DFT results

crystal, symmetry, case, theory, remark, result, experimental value
CuPt-ordered GaAlAs2, R3m, -, DFT (PBE), -, hole effective mass (harmonic mean over directions) 0.142 m₀, -
YSc2Al2N5, R3m, "biaxial ε_∥ = -3%, (0001) plane", LAK, -, computed E_g 0.66 eV, -
alpha-zinc phosphide, P42/nmc, -0.8% [100] uniaxial strain, DFT (PBE), -, strain-induced change in total energy 0.474 meV per atom; applied uniaxial stress (σ > 0 for tension) -0.822 GPa, -
TiNbN2, Pmm2, at the lattice parameters of TiWN2, DFT (PBEsol), -, v_t (polycrystal) 5.333 km/s; Debye temperature from elastic wave velocities 826.9 K, -
ordered Sn0.25Si0.25Ge0.5, R3m, "biaxial ε_∥ = +1%, (10-10) plane", GFN1-xTB (tight binding), -, strain-induced change in total energy 1.804 meV per atom; average of the two in-plane principal stresses (tension taken as positive) 1.110 GPa, -
Sn2Si, Imma, +0.5% [010] uniaxial strain, vdW-DF, -, DOS near E_F (about ±0.2 eV) 0.112 states/eV per atom; strain-induced change in total energy 0.148 meV per atom; applied uniaxial stress (σ > 0 for tension) 0.284 GPa, -
ordered Si1.5Ge0.5Pb, F222, -, MACE-MPA-0 (machine-learned potential), -, minimum optical phonon frequency ω_min at the Γ point (imaginary modes negative) -65.58 cm-1, -
double perovskite LiBa2ReO6, -, -, HSE06@PBE, -, computed E_g 3.58 eV, -
MnP-type iridium monosilicide, -, at a pressure of 10 GPa, r2SCAN meta-GGA, -, DOS near E_F (about ±0.2 eV) 0.323 states/eV per atom; m.p. 2196 K, IrSi (Pnma) at ambient pressure: melting point = 1980 K
ordered Mg0.5Cd0.5S0.5Se0.5, Pmm2, "biaxial ε_∥ = -3%, (001) plane", PET-OMAD-S (machine-learned potential), -, strain-induced change in total energy 6.572 meV per atom; average of the two in-plane principal stresses (tension taken as positive) -1.443 GPa, -
rhombohedral barium titanate, R3m, "biaxial ε_∥ = +1.5%, (0001) plane", GLLB-SC, -, computed min. direct gap 4.737 eV, "unstrained BaTiO3 (tetragonal, P4mm): smallest direct gap = 3.13 eV (single crystal, 298 K, from k^2 extrapolation, optical absorption edge)"
Al3InP4, P-43m, -0.5% uniaxial strain along [001], PET-OMAD-S (machine-learned potential), without LO-TO splitting, ω_max(Γ) 421 cm-1, -